DFT results

compound  space group  experimental value  method  atomic volume [A^3/atom]
Ca3In2Te4  P-3m1  -  DFT (r2SCAN)  33
NiCoO5P  C2/c  -  r2SCAN+U  11
OsNiLiO4  Imma  -  r2SCAN+U  11
NbCs2OBr5  P4/nmm  -  DFT (r2SCAN)  35
GaZn2Si2As5  C2  -  DFT (r2SCAN)  22
InZrCu2  Fm-3m  volume = 16.15 Å³/atom (diffraction)  DFT (PBE)  17
MgP4  P21/c  volume = 19.46 Å³/atom (diffraction)  r2SCANh  20
V2Ag3F14  C2/m  -  r2SCAN+U  16
Mn2CaTeCl4  P-3m1  -  PBE+U  29
OsBa2O6  P-3m1  -  DFT (PBE)  15
SnCl4  P21/c  -  r2SCAN+rVV10  30
RaLiSF  Cmcm  -  DFT (r2SCAN)  21
BePtNi2Co2  P4/mmm  -  DFT (r2SCAN)  11
AlNi4Mn2Si  R-3m  -  DFT (r2SCAN)  12
Mn2VTe3  R3m  -  DFT (PBE)  23
Ir3U3Sb4  I-43d  -  DFT (PBE)  22